MgNi2 in Fd-3m by r²SCAN -> near-Fermi-level density of states (DOS, window half-width ≈ 0.2 eV) 0.921 states/eV per atom, polycrystalline shear modulus in the Voigt-Reuss-Hill approximation 71.51 GPa, Hill Young's modulus EH 183.2 GPa, second-order elastic constant C11 214.8 GPa, second-order elastic constant C12 101.4 GPa, second-order elastic constant C44 83.51 GPa
Cs2O4Te in I4/mmm by GGA-PBEsol (remark: without LO-TO splitting) -> ω_max(Γ) 722 cm⁻¹
SnTe in I4/mmm by HSE -> near-Fermi-level density of states (DOS, window half-width ≈ 0.2 eV) 0.095 states/eV per atom
LiMnOP in Pmma by r²SCAN -> atomic volume 13.2 Å3/atom
stannite CdCu2SnTe4, +1% uniaxial strain along [110] by vdW-DF2 -> atomic volume 34.5 Å3/atom
FeGa2MnNi4 in P4/mmm by r²SCAN -> wavenumber of the lowest-lying optical phonon at the Brillouin zone centre (negative if imaginary) 157.2 cm⁻¹
BeO in Fm-3m by PET-OMat-S (machine-learned potential) -> atomic volume 6.1 Å3/atom; vs experiment: BeO (P63mc): volume = 6.90 Å³/atom (diffraction)
Ag5Au5Pt2 in Pmmm, -1% uniaxial strain along [010] by MS-B86bl -> calculated energy gap 0.00 eV
Co5Pd2Ni5 in C2/m, -3% biaxial strain in the (010) plane by PET-OMat-S (machine-learned potential) -> E_strain 17.66 meV per atom, mean in-plane stress σ∥ (positive = tensile) -8.790 GPa
CoNi2Ti in P4/mmm by WC -> calculated energy gap 0.00 eV
HfSe3 in P2_1/m, -2% biaxial strain in the (001) plane by r²SCAN+D3(BJ) -> longest Hf bond length in the first coordination shell 2.825 Å, strain component in the direction normal to (001) 0.947 %
GaLiPdZr in P-43m by MACE-MPA-0 (machine-learned potential) -> atomic volume 15.9 Å3/atom